We ran rigid-ion Morse (force field) on rhombohedral ordered Mg$_{0.5}$Zn$_{0.5}$O (R3m, no. 160) (+1% biaxial strain in the (0001) plane) (remark: without LO-TO splitting) and found that its highest phonon wavenumber at q = 0 (without LO–TO splitting) is 639 1/cm.
When rhombohedral LaCo$_{3}$B$_{4}$O$_{12}$ (R32, no. 155) is calculated with DFT (PBEsol), the calculated band-gap energy is 0.69 eV.
When unstrained AlSb (F-43m) is measured, the volume is 28.86 Å³/atom (diffraction). We ran MS2 on wurtzite AlSb (+1.5% biaxial strain in the (0001) plane) and found that its atomic volume is 30.1 A^3/atom.
We ran r2SCAN meta-GGA on C40 NbSi$_{2}$ (+3% uniaxial strain along [1-100]) and found that its electronic density of states near the Fermi level (within about 0.2 eV) is 0.350 states/eV per atom.
In the lab, TaS2 (Fmm2) shows a volume of 35.06 Å³/atom (diffraction). We ran optB88-vdW on 3R-TaS$_{2}$ (R3m, no. 160) and found that its atomic volume is 19.8 A^3/atom.
We ran WC on tetragonal ScZnTlC$_{2}$ (P$\bar{4}$m2, no. 115) and found that its calculated band-gap energy is 0.00 eV.
We ran r2SCAN meta-GGA on LiNi2O2F (P4/nmm) and found that its magnetic moment per atom is 0.00 μ_B/atom.
We ran DFT (PBEsol) on ZnTe (+1% biaxial strain in the (001) plane) and found that its E$_{strain}$ is 0.718 meV per atom.
We ran GW (G₀W₀@LDA) on cubic perovskite CaHfO$_{3}$ (Pm$\bar{3}$m, no. 221) (at 8 GPa) and found that its calculated E$_{g}$ (direct) is 5.920 eV.
When Ge4SSe3 (Pm) is calculated with optB88-vdW, the calculated E$_{g}$ (direct) is 1.120 eV.
We ran r2SCAN meta-GGA on orthorhombic CsMnGeO$_{4}$ (Pna2$_{1}$, no. 33) and found that its largest atomic spin magnetic moment is 3.730 Bohr magnetons.
When orthorhombic VRe$_{3}$ (Cmmm, no. 65) is calculated with DFT (PBE), the electronic density of states near the Fermi level (within about 0.2 eV) is 0.914 states/eV per atom and the average band velocity magnitude at E$_{F}$ is 5.279 10⁵ m/s.
When cubic Cs$_{2}$CuAlI$_{6}$ (Fm$\bar{3}$m, no. 225) is calculated with DFT (PBE) (remark: doubtful), the electronic density of states near the Fermi level (within about 0.2 eV) is 0.130 states/eV per atom.
We ran PET-OMAD-S (machine-learned potential) on rhombohedral ordered In$_{0.5}$Ga$_{1.5}$O$_{3}$ (R3, no. 146) (+2.4% uniaxial strain along [0001], other dimensions held) and found that its E$_{strain}$ is 5.214 meV per atom and its tension-positive uniaxial stress is 6.330 GPa.
We ran DFT (PBEsol) on Al4GaInN6 (Cm) (-0.75% uniaxial strain along [010]) and found that its cell parameter a is 11.71 angstrom, its b-axis length is 3.162 angstrom, its lattice constant c is 7.600 angstrom, its density is 4.598 g cm⁻³, its mean nearest-neighbour (NN) spacing is 1.912 angstrom and its minimum distance from N to its nearest neighbors is 1.864 angstrom.
When La2Au4AgPb (R-3m) (on the lattice of La2Au4AgGa) is calculated with LDA (VWN), the electronic density of states near the Fermi level (within about 0.2 eV) is 0.464 states/eV per atom.
When monoclinic ordered GeS$_{0.5}$Se$_{1.5}$ (C2, no. 5) (-2.4% biaxial strain in the (001) plane) is calculated with SevenNet-0 (machine-learned potential), the atomic volume is 27.7 A^3/atom.
We ran r2SCAN meta-GGA on K2TiMoO6 (Amm2) and found that its atomic volume is 12.8 A^3/atom.
We ran r2SCAN meta-GGA on cubic Rb$_{2}$PtI$_{6}$ (+3% biaxial strain in the (001) plane) (remark: without LO-TO splitting) and found that its highest phonon wavenumber at q = 0 (without LO–TO splitting) is 177 1/cm.
When cubic NiW$_{3}$ (Fm$\bar{3}$m, no. 225) is calculated with SevenNet-0 (machine-learned potential), the lowest optical phonon frequency at Γ (imaginary shown as negative) is 101.6 1/cm.
When Ag2GaAlS4 (I-4) is calculated with DFT (PBEsol), the formation energy is -0.65 eV/atom.
When tetragonal Ag$_{6}$InSn (P4/mmm, no. 123) (-3% biaxial strain in the (001) plane) is calculated with DFT (PBEsol) (remark: doubtful), the E$_{strain}$ is 8.709 meV per atom.
When BiSbSe2Te (R3m) is measured, the highest zone-centre phonon is 186.6 cm⁻¹ (5 K, polarised Raman scattering). When rhombohedral BiSbSe$_{2}$Te (R3m, no. 160) is calculated with PBE+D3(BJ) (remark: without LO-TO splitting), the highest phonon wavenumber at q = 0 (without LO–TO splitting) is 181 1/cm.
Experimentally, Fe (Im-3m) has a saturation moment per atom of 2.22 μB (from saturation magnetisation). We ran LAK on bcc Fe and found that its magnetic moment per atom is 2.75 μ_B/atom.
We ran r2SCAN meta-GGA on In2AsSb (P-4m2) (-1.5% biaxial strain in the (100) plane) and found that its E$_{strain}$ is 4.279 meV per atom and its average in-plane normal stress (+ tensile, − compressive) is -1.469 GPa.
Experiment gives K0.5Bi0.5TiO3 (alloy, P4mm) an optical gap of 3.01 eV (ceramic, direct, (αhν)^2 plot, UV-visible Tauc plot). We ran HSEsol on tetragonal KBiTi$_{2}$O$_{6}$ (I$\bar{4}$2m, no. 121) and found that its calculated band-gap energy is 3.49 eV.
We ran DFT (PBEsol) on La5Si3 (P63/mcm) (on the lattice of La5Ge3) and found that its electronic density of states near the Fermi level (within about 0.4 eV) is 1.067 states/eV per atom.
When tetragonal ordered Ca$_{3}$AsCl$_{1.5}$Br$_{1.5}$ (P4mm, no. 99) is calculated with DFT (PBEsol), the atomic volume is 27.6 A^3/atom.
When orthorhombic ScVGa$_{2}$ (Pmmm, no. 47) is calculated with MACE-MPA-0 (machine-learned potential), the bulk modulus is 91 GPa.
When orthorhombic WS$_{2}$ (Pmn2$_{1}$, no. 31) is calculated with r2SCAN+rVV10, the electronic density of states near the Fermi level (within about 0.4 eV) is 0.272 states/eV per atom.
We ran HSE06@PBE on monoclinic ordered Rb$_{0.5}$K$_{0.5}$BiO$_{2}$ (C2, no. 5) and found that its calculated band-gap energy is 3.05 eV.
We ran PET-OMat-S+D3(BJ) (machine-learned potential) on trigonal ordered In$_{0.75}$Ga$_{0.25}$Te$_{0.25}$Se$_{0.75}$ (P3m1, no. 156) and found that its Hill shear modulus is 14.58 GPa, its Young's modulus (Voigt–Reuss–Hill average) is 37.25 GPa, its second-order elastic constant C$_{11}$ is 61.04 GPa, its second-order elastic constant C$_{12}$ is 22.35 GPa, its second-order elastic constant C$_{13}$ is 14.24 GPa and its second-order elastic constant C$_{33}$ is 37.47 GPa.